{"formula": "Ba2HgAs2", "sg": "Cmc21", "xc": "r²SCAN0", "computed band-gap energy [eV]": 1.31}
{"formula": "K2TcF6", "sg": "P-3m1", "xc": "r2SCAN", "average volume per atom [Å³ per atom]": 14.5, "experimental value": "volume = 14.91 Å³/atom (213 K, diffraction)"}